1. Rb2AuCuSe2 (C2/m): HSE06 cell volume per atom 35.6 Å^3/atom
2. TiPtAl (P6_3/mmc): PET-MAD-S 1.6 (machine-learned potential) wavenumber of the lowest-lying optical phonon at the Brillouin zone centre (negative if imaginary) 80.48 1/cm
3. Mg2PtAg (Fm-3m): SCAN cell volume per atom 16.1 Å^3/atom
4. Mo3NbN4 (I4/mmm): PET-OMAD-S (machine-learned potential) (remark: without LO-TO splitting) highest-frequency Γ mode without LO–TO splitting 547 1/cm
5. Li3Sr3P2Sb (P-62m): GGA-PBEsol cell volume per atom 23.2 Å^3/atom
6. strontium aluminosilicate (P-3): LDA E_form -3.37 eV/atom
7. Cd3ZnSe3Te (Pm), -2.4% biaxial strain in the (010) plane, other dimensions held: r²SCAN strain energy 12.41 meV atom⁻¹, mean in-plane normal stress in the tension-positive convention -3.022 GPa
8. V3Pd2 (I4/mmm): vdW-DF3-opt1 electronic density of states near the Fermi level (within about 0.2 eV) 0.880 states/eV per atom
9. GeNbSi2C3Sn (Cm): GGA-PBEsol computed bandgap 0.00 eV
10. wolframite-type nickel molybdate, -3% biaxial strain in the (001) plane: GGA-PBEsol (remark: not the ground state) largest local spin magnetic moment μ_spin 1.414 Bohr magnetons, strain energy 16.76 meV atom⁻¹, mean in-plane normal stress in the tension-positive convention -9.023 GPa [experiment: unstrained NiMoO4 (C2/m): ordered moment = 1.45 μB (for Ni, 1.5 K, neutron powder diffraction)]
11. Ga7P5As2 (R3m), on the lattice of Al7P5As2: LDA computed bandgap 0.91 eV
12. W3Te5S (Cm): rev-vdW-DF2 (remark: doubtful: it includes the strain energy of another functional's geometry) energy of mixing ΔE_mix (reference states: WS2 and WTe2, both in space group R3m) 16.96 meV atom⁻¹
13. K2TeBr3Cl3 (Cm): r2SCAN+rVV10 cell volume per atom 30.7 Å^3/atom
14. BaSbO2Cl (Cmcm): HSE06+BSE binding energy Eb of the lowest-energy direct exciton 0.705 eV, n at 589 nm including e–h interaction 2.136
15. Ca2In2I5Cl (Amm2): vdW-DF-cx orientationally averaged effective hole mass (harmonic average) 1.512 m0, energy of mixing ΔE_mix (reference states: CaInCl3 and CaInI3, both in space group Cmcm) -4.838 meV atom⁻¹
16. InAl3N4 (Pm): HSE06 computed bandgap 3.37 eV
17. In3Ga2P4Sb (R3m): r²SCAN (remark: without LO-TO splitting) highest-frequency Γ mode without LO–TO splitting 358 1/cm
18. AgCuAl2S4 (I-42m): r²SCAN electron band mass 0.25 m0
19. Cs2GeCl5Br (I4mm), -0.8% uniaxial strain along [110]: HSE06 computed bandgap 3.23 eV
20. bismuth telluroiodide (C2/m): r2SCAN+D3(BJ) cell volume per atom 37.5 Å^3/atom
21. Rb2SrO2 (P-3m1): GGA-PBEsol crystal density 3.829 g/cc, avg. NN distance rNN 2.616 Å, a-axis lattice constant 3.787 Å, unit-cell edge length c 10.15 Å, average of the 7 shortest interatomic distances from the Rb site 3.224 Å
22. W3MoSi8 (P4/mmm): r²SCAN E_form -0.35 eV/atom
23. WSTe (R3m), +2% biaxial strain in the (0001) plane, other dimensions held: r2SCAN+D3(BJ) strain energy 11.68 meV atom⁻¹, mean in-plane normal stress in the tension-positive convention 4.164 GPa
24. 3C-silicon carbide, +1.5% biaxial strain in the (110) plane: GGA-PBEsol strain energy 7.948 meV atom⁻¹, mean in-plane normal stress in the tension-positive convention 8.024 GPa